Simulation summary

We ran rVV10 on Pd3Nb2S8 (space group P-3m1) and found that its atomic volume is 24.7 Å³ per atom.
We ran GGA-PBEsol on monoclinic ZrO2 (space group P21/c) (-4.5% uniaxial strain along [001]) and found that its atomic volume is 11.3 Å³ per atom. In experiments on unstrained ZrO2 (P21/c), the volume is 11.88 Å³/atom (diffraction).
We ran GGA-PBEsol on TiS (space group P-6m2) and found that its atomic volume is 14.3 Å³ per atom. Experiment gives TiS (R-3m) a volume of 14.86 Å³/atom (diffraction).
When Ba4Sn3Ge9 (space group Cm) (+0.8% [001] uniaxial strain) is calculated with PET-OMat-S (machine-learned potential), the atomic volume is 27.3 Å³ per atom.
We ran PET-OMAD-S (machine-learned potential) on ScBiS3 (space group R3c) (+1% isotropic strain within the (0001) plane) and found that its atomic volume is 23.6 Å³ per atom.
When AuH4WNTe4 (space group I-4) is calculated with r2SCAN+D3(BJ), the atomic volume is 21.2 Å³ per atom.
When MnGe3Te4 (space group R-3m) is calculated with GGA-PBEsol, the atomic volume is 25.0 Å³ per atom.
We ran r²SCAN on Sc2S2Te (space group I4/mmm) and found that its atomic volume is 23.7 Å³ per atom.
When MnCoSn (space group I4mm) is calculated with HISS (remark: doubtful), the atomic volume is 16.6 Å³ per atom.
We ran GGA-PBEsol on WNbO4 (space group I4_1md) and found that its atomic volume is 11.3 Å³ per atom.
When CrB-type YGe is calculated with GGA-PBEsol, the atomic volume is 22.0 Å³ per atom.
When C4N5S3 (space group P-1) (-1% uniaxial strain along [010]) is calculated with r2SCAN+D4, the atomic volume is 13.5 Å³ per atom. In the lab, unstrained C4N5S3 (P-1) shows a volume of 14.26 Å³/atom (293 K, diffraction).
We ran PET-MAD-S 1.6 (machine-learned potential) on Ni2Se3 (space group R-3) (-0.5% isotropic strain within the (0001) plane) and found that its atomic volume is 17.4 Å³ per atom.
When Li2SrNb2O7 (space group I4/mmm) (+0.5% biaxial strain in the (001) plane) is calculated with r²SCAN, the atomic volume is 11.8 Å³ per atom. Experiment gives unstrained Li2SrNb2O7 (I4/mmm) a volume of 11.76 Å³/atom (diffraction).
When K2SnSeTe (space group P2_1/m) (+0.75% [010] uniaxial strain) is calculated with GGA-PBEsol, the atomic volume is 38.1 Å³ per atom.
When C10H6O6 (space group C2/c) (at 6 gigapascals) is calculated with HSE06+D3, the atomic volume is 8.2 Å³ per atom. In experiments on C10H6O6 (C2/c) at ambient pressure, the volume is 10.47 Å³/atom (296 K, diffraction).
We ran PBEsol+D3(BJ) on Pb3Be3S2Se4 (space group Cm) (+0.75% [010] uniaxial strain) and found that its atomic volume is 23.1 Å³ per atom.
We ran SevenNet-0 (machine-learned potential) on ZnAl4Sb4S (space group R3m) and found that its atomic volume is 28.4 Å³ per atom.
We ran r²SCAN on LaCuTiO4 (space group P4/nmm) (at 9 GPa) and found that its atomic volume is 11.8 Å³ per atom.
We ran PET-OMAD-S (machine-learned potential) on V2MoSe8 (space group Cmm2) and found that its atomic volume is 28.7 Å³ per atom.
We ran r²SCAN on Cd3Hg2S5 (space group Imm2) (+1.5% isotropic strain within the (001) plane) and found that its atomic volume is 25.9 Å³ per atom.
We ran r²SCAN on TlNiAlF6 (space group P312) and found that its atomic volume is 15.3 Å³ per atom.
We ran GGA-PBEsol on AuAlS2 (space group P42/m) (remark: doubtful: it relaxed to a cell whose proportions differ from the given one's by over 8%) and found that its atomic volume is 25.0 Å³ per atom.
We ran r²SCAN on CdHgZn2Te4 (space group Cm) (+0.5% isotropic strain within the (001) plane) and found that its atomic volume is 32.0 Å³ per atom.
We ran PET-OMat-S (machine-learned potential) on Ag2CdSnTe4 (space group I-42m) (+1% [001] uniaxial strain) and found that its atomic volume is 35.0 Å³ per atom.
We ran rMS-RPBEl on In6P4AsSb (space group P3m1) (-3% biaxial strain in the (0001) plane) and found that its atomic volume is 27.0 Å³ per atom.
We ran HSE06+D3 on MoSe2 (space group P-6m2) (at 1.5 gigapascals) and found that its atomic volume is 21.1 Å³ per atom.
When Ga4AlInN6 (space group Cmmm) (+0.8% [001] uniaxial strain) is calculated with PET-OMat-S (machine-learned potential), the atomic volume is 10.2 Å³ per atom.
When KNaBeGeCl6 (space group R3) (-1% isotropic strain within the (0001) plane) is calculated with HSE, the atomic volume is 29.3 Å³ per atom.
When Zr4RuAu (space group P4/mmm) is calculated with rMS-RPBEl, the atomic volume is 20.1 Å³ per atom.
When Mo2InGaO8 (space group Imm2) is calculated with r²SCAN, the atomic volume is 11.4 Å³ per atom.
When La3Ta2N5O2 (space group I4/mmm) is calculated with GGA-PBEsol, the atomic volume is 14.0 Å³ per atom.